1. Mg₂VO₃ (Immm, no. 71): r²SCAN+U incompressibility 173 GPa
2. Na₁₄Li (P4₂/mnm, no. 136): r²SCAN incompressibility 8 GPa
3. Ba₉Sn₄O₁₇ (I-4, no. 82): r²SCAN incompressibility 103 GPa
4. HfZrAl₂C₂N₂ (R-3m, no. 166): r²SCAN incompressibility 213 GPa
5. Y₄PI₅ (C2/m, no. 12): r²SCAN+rVV10 incompressibility 33 GPa
6. Zr₃GaO (Cmcm, no. 63): r²SCAN incompressibility 153 GPa
7. Zn₄HfS₆ (P2/m, no. 10): r²SCAN+rVV10 incompressibility 36 GPa
8. CaMgPt₆ (Fm-3m, no. 225): r²SCAN incompressibility 181 GPa
9. NbW3Mo2 (Imma): r²SCAN incompressibility 279 GPa
10. DyRuSi₂ (Immm, no. 71): r²SCAN incompressibility 133 GPa
11. RePt₂ (Immm, no. 71): r²SCAN incompressibility 332 GPa
12. Li₃InN₂ (Ia-3, no. 206): r²SCAN incompressibility 95 GPa
13. NbSi₂ (niobium disilicide) (Cmcm, no. 63): r²SCAN incompressibility 162 GPa; vs experiment: NbSi2 (P6222): bulk modulus = 191.5 GPa (single crystal, resonant ultrasound spectroscopy)
14. TaReBe (Cmcm, no. 63): r²SCAN incompressibility 248 GPa
15. Hf₉N₁₀H₂ (P-1, no. 2): r²SCAN incompressibility 236 GPa
16. Mg4UON4 (I4/m): r²SCAN incompressibility 158 GPa